monoclinic Ag4Hg4V3O16As in No. 5 / HSE06 / calculated E_gap: 2.6 eV
orthorhombic Sc30FeGdTe16S32 in No. 25 / HSE06 / calculated E_gap: 1.3 eV
Re2Si3 in I4/mmm / HSE06 / calculated E_gap: 0.0 eV
trigonal Ga2MgN2 in No. 156 / HSE06 / calculated E_gap: 2.1 eV
monoclinic ordered Sn0.1Ge0.9 in No. 4 / HSE06 / calculated E_gap: 0.6 eV [expt.: Sn0.1Ge0.9 (alloy, Fd-3m): smallest direct gap = 0.53 eV (film, 59 nm, 82 K, photovoltage spectroscopy)]
KBa4Hf5N10 in P4/n / r2SCAN / calculated E_gap: 0.0 eV
tetragonal Ba4NaO4 in No. 87 / HSE06 / calculated E_gap: 0.3 eV
Be2Al5Si2As9 in C2 / HSE06 / calculated E_gap: 1.1 eV